First-principles data

Q: What does PET-MAD-S 1.6 (machine-learned potential) give for titanium (Ti) in P6/mmm, #191 (-1.2% [1$\bar{1}$00] uniaxial strain)?
A: The V/N is 17.0 Å3/atom.
Experiment gives unstrained Ti (P63/mmc) a volume of 17.66 Å³/atom (diffraction).

Task: estimate the DFT (r2SCAN) result for HgSnSe in Cmme, #67 (P = 6 GPa).
Answer: cell parameter a 5.735 Å, lattice parameter b 5.878 Å, lattice constant c 8.542 Å, mass per unit volume 9.188 g/cm3, average nearest-neighbor distance ⟨d$_{NN}$⟩ 2.790 Å and minimum first-shell coordination distance d$_{min}$ of Hg 2.867 Å

Q: What does DFT (r2SCAN) give for HfV2B6 in P6/mmm?
A: The DOS near E$_F$ (about ±0.2 eV) is 0.362 states/eV per atom.

Q: What does DD-r2SCANH give for Li$_4$OI$_2$ in I4/mmm, #139 (using the Li$_4$OBr$_2$ cell parameters)?
A: The computed E$_g$^dir is 6.793 eV.

Task: estimate the hybrid DFT (HSE06) result for Zr6AgP2 in P-62m.
Answer: DOS near E$_F$ (about ±0.2 eV) 0.622 states/eV per atom

Task: estimate the DFT-PBEsol result for WCu$_4$ in I4/mmm, #139.
Answer: DOS near E$_F$ (about ±0.2 eV) 0.407 states/eV per atom, Hill shear modulus 73.68 GPa, Young's modulus (Voigt–Reuss–Hill average) 196.4 GPa, elastic constant C$_{11}$ 329.1 GPa, elastic constant C$_{12}$ 123.9 GPa and elastic constant C$_{13}$ 157.8 GPa

Q: What does MACE-MPA-0 (machine-learned potential) give for Ti$_2$PdNi$_3$Al$_2$ in P$\bar{4}$m2, #115?
A: The V/N is 13.4 Å3/atom.

Task: estimate the DFT-PBEsol result for InNbO4 in P2/c.
Answer: lowest zone-centre optic mode frequency (negative when imaginary) 115.1 cm⁻¹, average κ$_L$ at 300 K 8.803 W/m·K and direction-averaged lattice contribution to the thermal conductivity at 300 K with every element isotopically pure 8.809 W/m·K

Q: What does DFT (r2SCAN) give for CaCdNH in P63mc?
A: The V/N is 15.0 Å3/atom.

Q: What does DFT-PBEsol give for Ti2CuPd5 in I4/mmm (remark: without LO-TO splitting)?
A: The maximum zone-center phonon frequency (no LO-TO splitting) is 251 cm⁻¹.

Task: estimate the DFT-PBEsol result for Cd$_2$BeSeTe$_2$ in Imm2, #44.
Answer: computed band gap 0.85 eV

Task: estimate the r2SCAN+SOC result for BaPdInGa in R3m, #160.
Answer: DOS near E$_F$ (about ±0.2 eV) 0.704 states/eV per atom and mean Fermi velocity ⟨v$_F$⟩ 4.329 10⁵ m/s

Q: What does HSE12 give for GeGa2O4 in Ama2 (-2% biaxial strain in the (010) plane)?
A: The computed E$_g$^dir is 5.087 eV.

Task: estimate the r2SCAN+D3(BJ) result for ZrTiS$_6$ in Pm, #6 (under +3.6% shear between [010] and [001]) (remark: without LO-TO splitting).
Answer: maximum zone-center phonon frequency (no LO-TO splitting) 576 cm⁻¹

Q: What does HISS give for Zr$_2$Pt$_2$GaSb in I$\bar{4}$2d, #122?
A: The computed E$_g$^dir is 1.448 eV.

Q: What does EAM (force field) give for Pt$_3$Ni$_2$Au in P4/mmm, #123 (P = 5 GPa)?
A: The lowest zone-centre optic mode frequency (negative when imaginary) is 57.03 cm⁻¹.